Simulation summary

HfZr2TiO8 (P-42m), +0.5% biaxial strain in the (100) plane | evGW@r²SCAN | calculated smallest direct gap: 6.174 eV
AgIn3As2Se2 (P-4m2, #115) | r²SCAN0 | calculated smallest direct gap: 1.261 eV
ε-indium monoselenide | r²SCANh | calculated smallest direct gap: 1.295 eV [experiment: band gap 1.31 eV (4 K, near-band-edge photoluminescence peak)]
LaScCN2O2 (P3m1, #156) | PBEsol | calculated smallest direct gap: 3.297 eV
LuAuO2 (P63/mmc, #194) | LDA | calculated smallest direct gap: 2.375 eV
AgCuCdSiSe4 (I-4, #82) | HSE06 | calculated smallest direct gap: 1.371 eV
Al2PSb (Pmc21), at 2 GPa | DD-RSH-CAM | calculated smallest direct gap: 1.385 eV
AgCd2BO4 (I-42m, #121), at the lattice parameters of AgZn2BO4 | rVV10 | calculated smallest direct gap: 1.009 eV